First-principles data

Cr₂In (101) (space group #139), 8.6 Å thick by GGA-PBEsol → density of electronic states g(E) within roughly 0.2 eV on either side of the Fermi level 0.757 states/eV per atom
TiMoSi4 (space group F222), (110) surface, 6.0 Å film by GGA-PBEsol → density of electronic states g(E) within roughly 0.2 eV on either side of the Fermi level 0.587 states/eV per atom
fcc cobalt by GGA-PBEsol → density of electronic states g(E) within roughly 0.2 eV on either side of the Fermi level 1.138 states/eV per atom, mean carrier speed at the Fermi energy 3.768 10⁵ m/s, spin polarisation near the Fermi level -74.09 %, maximum atom-resolved spin moment 1.630 Bohr magnetons; vs experiment: Co (cubic close-packed (fcc), nanocrystalline, Fm-3m): ordered moment = 1.8 μB (film, 21.6 nm, for Co, 300 K, SQUID magnetometry)
FeB-type YNi by GGA-PBEsol → density of electronic states g(E) within roughly 0.2 eV on either side of the Fermi level 0.749 states/eV per atom
ordered W₀.₆Mo₀.₄ (110) (space group #12), 4.2 Å thick by PBE+rVV10L → density of electronic states g(E) within roughly 0.2 eV on either side of the Fermi level 1.024 states/eV per atom
CrSn₂ (0001) (space group #181), 7.4 Å thick by GGA-PBEsol → density of electronic states g(E) within roughly 0.2 eV on either side of the Fermi level 0.745 states/eV per atom, spin polarisation near the Fermi level -2.72 %, maximum atom-resolved spin moment 3.278 Bohr magnetons
manganese (Mn) (space group #225) by r²SCAN → density of electronic states g(E) within roughly 0.2 eV on either side of the Fermi level 1.312 states/eV per atom, mean carrier speed at the Fermi energy 4.262 10⁵ m/s
IrCoAl₂ (110) (space group #225), 8.3 Å thick by RPBE → density of electronic states g(E) within roughly 0.2 eV on either side of the Fermi level 0.617 states/eV per atom
Ni, (0001) film, about 8 Å thick, with Fe for the outermost Ni by WC → density of electronic states g(E) within roughly 0.2 eV on either side of the Fermi level 1.095 states/eV per atom, spin polarisation near the Fermi level -51.31 %, maximum atom-resolved spin moment 2.503 Bohr magnetons
ordered Zn₀.₅Cd₀.₅O (110) (space group #123), 4.5 Å thick by LDA+U → density of electronic states g(E) within roughly 0.2 eV on either side of the Fermi level 0.064 states/eV per atom
CrNbC₂ (11-20) (space group #187), 7.3 Å thick by GGA-PBE (remark: doubtful) → density of electronic states g(E) within roughly 0.2 eV on either side of the Fermi level 0.853 states/eV per atom
Fe₂PAsSe₆ (space group #8), nanosheet, 2-layer by optB88-vdW (remark: doubtful) → density of electronic states g(E) within roughly 0.2 eV on either side of the Fermi level 0.685 states/eV per atom
Ru₂NiAl₃ (010) (space group #65), 12.3 Å thick by GGA-PBEsol → density of electronic states g(E) within roughly 0.2 eV on either side of the Fermi level 0.426 states/eV per atom
Ga₂Ta₃ (100) (space group #127), 3.4 Å thick by RPBE → density of electronic states g(E) within roughly 0.2 eV on either side of the Fermi level 0.945 states/eV per atom
hexagonal close-packed ruthenium (0001), 4.2 Å thick by AM05 → density of electronic states g(E) within roughly 0.2 eV on either side of the Fermi level 1.273 states/eV per atom
Ga₂CO (11-20) (space group #156), 5.0 Å thick by GGA-PBE (remark: doubtful) → density of electronic states g(E) within roughly 0.2 eV on either side of the Fermi level 0.171 states/eV per atom
Sr₂CuO₄, (001)-oriented film, approximately 12 Å thick, indexed in the ordered unit cell, with Pb on the outermost Sr sites by r²SCAN (remark: doubtful) → density of electronic states g(E) within roughly 0.2 eV on either side of the Fermi level 0.290 states/eV per atom
TaMoN₂ (10-10) (space group #164), 7.5 Å thick by GGA-PBEsol → density of electronic states g(E) within roughly 0.2 eV on either side of the Fermi level 0.457 states/eV per atom
L10 NiPt (110) (space group #123), 11.5 Å thick by GGA-PBE → density of electronic states g(E) within roughly 0.2 eV on either side of the Fermi level 1.509 states/eV per atom, spin polarisation near the Fermi level -56.61 %, maximum atom-resolved spin moment 0.814 Bohr magnetons
ZrTiNbN3 (space group P3m1), (11-20) surface, 9.3 Å film by r²SCAN → density of electronic states g(E) within roughly 0.2 eV on either side of the Fermi level 0.422 states/eV per atom
tungsten disilicide (WSi₂), (001)-oriented film, with a thickness of about 8 Å by GGA-PBEsol → density of electronic states g(E) within roughly 0.2 eV on either side of the Fermi level 0.612 states/eV per atom
AuGa (001) (space group #62), 9.7 Å thick by optB88-vdW (remark: doubtful) → density of electronic states g(E) within roughly 0.2 eV on either side of the Fermi level 0.473 states/eV per atom
WMo₂ (10-10) (space group #164), 11.5 Å thick by r²SCAN → density of electronic states g(E) within roughly 0.2 eV on either side of the Fermi level 0.625 states/eV per atom
LiPd (11-20) (space group #187), 6.9 Å thick by LDA (VWN) (remark: doubtful) → density of electronic states g(E) within roughly 0.2 eV on either side of the Fermi level 0.416 states/eV per atom
AuInSn (11-20) (space group #166), 4.7 Å thick by r²SCAN+SOC (remark: doubtful) → density of electronic states g(E) within roughly 0.2 eV on either side of the Fermi level 0.453 states/eV per atom
Ti₄SiPd (11-20) (space group #187), 6.7 Å thick by GGA-PBEsol → density of electronic states g(E) within roughly 0.2 eV on either side of the Fermi level 1.689 states/eV per atom
CoFe, (001)-oriented film, t_film ≈ 8 Å, surface ∥ parent {110}_cubic, outermost Fe → Mn by r²SCAN → density of electronic states g(E) within roughly 0.2 eV on either side of the Fermi level 0.858 states/eV per atom, spin polarisation near the Fermi level -58.17 %, maximum atom-resolved spin moment 3.489 Bohr magnetons
PdTa₂S₅Se (space group #8), nanosheet, thickness 1 layer by LDA (remark: doubtful: the k-mesh, or the interpolation on it, may be too coarse) → density of electronic states g(E) within roughly 0.2 eV on either side of the Fermi level 0.144 states/eV per atom
B19 WIr (space group Pmma), (001) surface, 19.4 Å film by r²SCAN → density of electronic states g(E) within roughly 0.2 eV on either side of the Fermi level 0.741 states/eV per atom
ordered TaAs₀.₅P₀.₅ (010) (space group #44), 10.2 Å thick by GGA-PBEsol → density of electronic states g(E) within roughly 0.2 eV on either side of the Fermi level 0.498 states/eV per atom
Sn₄As₃ (space group #166) by PBE+D3(BJ) (remark: doubtful) → density of electronic states g(E) within roughly 0.2 eV on either side of the Fermi level 0.356 states/eV per atom
ordered PtCd₀.₅Zn₀.₅ (110) (space group #123), 6.1 Å thick by LDA → density of electronic states g(E) within roughly 0.2 eV on either side of the Fermi level 0.283 states/eV per atom